Simulation summary

NaFeF3 (sodium iron trifluoride) [Cmcm, no. 63], (110)-oriented surface, 6.0 Å film by DFT-PBE -> E_vac − E_CBM 3.54 eV
Al4PBi2Sb(11-20) slab [P3m1, no. 156], 8.7 Å film by DFT-PBE -> E_vac − E_CBM 3.74 eV
InGaSSe [R3m, no. 160], freestanding sheet, 1 layer by rev-vdW-DF2 (remark: doubtful) -> E_vac − E_CBM 4.32 eV
wurtzite zinc oxide(10-10) slab, 5.7 Å film by HSE06@PBE -> E_vac − E_CBM 4.44 eV; vs observed: electron affinity = 4.6 eV ((10-10) face)
t-hafnium oxide(100) slab, 14.4 Å film by vdW-DF-cx -> E_vac − E_CBM 1.98 eV; vs observed: HfO2 (phase not stated): electron affinity = 2.7 eV
CdHgSTe(11-20) slab [P3m1, no. 156], 8.9 Å film by DFT-PBEsol -> E_vac − E_CBM 4.28 eV
SnGeTe2(010) slab [Cm, no. 8], 6.4 Å film by LAK -> E_vac − E_CBM 4.04 eV
Cd5SSe4 [Imm2], (100) surface, 6.5 Å film by DFT-PBE -> E_vac − E_CBM 4.19 eV
KYS2(11-20) slab [R-3m, no. 166], 6.1 Å film by DFT-PBE -> E_vac − E_CBM 2.46 eV
α-CdSO4 [Pmn21], (100) surface, 13.0 Å film by DFT-PBEsol -> E_vac − E_CBM 4.68 eV
Ge2SbBiS5 [P3m1], sheet, 1 layer by r2SCAN+rVV10 (remark: doubtful) -> E_vac − E_CBM 5.03 eV
MgCd2O3 [P3m1], (11-20) surface, 7.0 Å film by DFT-HSE06 -> E_vac − E_CBM 4.15 eV
WMoSTe3 [Pmc21, no. 26], freestanding sheet, 2 layers by PBE0@PBE (remark: doubtful) -> E_vac − E_CBM 2.96 eV
PbCaH4 [Pmn21], (100) surface, 5.4 Å film by DFT-r2SCAN -> E_vac − E_CBM 2.48 eV
Mg2PCl(11-20) slab [P3m1, no. 156], 9.9 Å film by HSE06@PBE -> E_vac − E_CBM 3.26 eV
Rb2PdC2(11-20) slab [P-3m1, no. 164], 8.0 Å film by DFT-PBE -> E_vac − E_CBM 1.92 eV
In2GaAs3(100) slab [I-4m2, no. 119], 4.2 Å film by DFT (LDA) -> E_vac − E_CBM 4.03 eV
SnSi5C6 [P31m], (10-10) surface, 14.3 Å film by DFT-HSE06 -> E_vac − E_CBM 3.79 eV
α-germanium telluride(11-20) slab [R3m, no. 160], 8.3 Å film by DFT-PBEsol -> E_vac − E_CBM 4.10 eV; vs observed: GeTe (R3m): electron affinity = 4.2 eV (2e+20 carriers per cm³, from Al-Al2O3-GeTe junction, tunnelling)
MgCdS2(11-20) slab [P3m1, no. 156], 8.2 Å film by DFT-r2SCAN -> E_vac − E_CBM 3.60 eV
Sr2ZrTiO6 [I4/m], (100) surface, 8.4 Å film by DFT-PBEsol -> E_vac − E_CBM 3.11 eV
FePtSi2(001) slab [P21, no. 4], 4.7 Å film by DFT-PBE (remark: doubtful) -> E_vac − E_CBM 5.11 eV
ferroelectric lithium niobate(11-20) slab, 7.8 Å film by HSE06@PBE -> E_vac − E_CBM 3.43 eV; vs observed: LiNbO3 (R3c): electron affinity = 1.5 eV
LiAlH4 (lithium aluminum hydride) [P-43m, no. 215], (110)-oriented surface, 11.3 Å film by AM05 -> E_vac − E_CBM 3.19 eV
beta-Ge3N4 [P63/m], (0001) surface, 7.8 Å film by DFT-PBE -> E_vac − E_CBM 5.22 eV
SnSi2(010) slab [Imm2, no. 44], 6.2 Å film, hydrogen-capped by WC -> E_vac − E_CBM 3.73 eV
CsInO2(11-20) slab [P63/mmc, no. 194], 5.1 Å film by DFT-PBEsol -> E_vac − E_CBM 2.12 eV
Ga3Al2P5(11-20) slab [R3m, no. 160], 3.9 Å film by DFT-r2SCAN -> E_vac − E_CBM 3.72 eV
TiSnS4(110) slab [Imma, no. 74], 10.2 Å film by PBE+rVV10L -> E_vac − E_CBM 5.43 eV
In4Se3 [Pnnm], (110) surface, 9.3 Å film by DFT-HSE06 (remark: doubtful: the step to a band edge, which was taken from another method's bands, may not hold here) -> E_vac − E_CBM 4.24 eV
KAgSb2S4 [C2], (100) surface, 6.8 Å film by DFT-r2SCAN -> E_vac − E_CBM 3.06 eV
diamond cubic tin(111) slab, 7.6 Å film, hydrogen-capped by r2SCAN+rVV10 -> E_vac − E_CBM 4.33 eV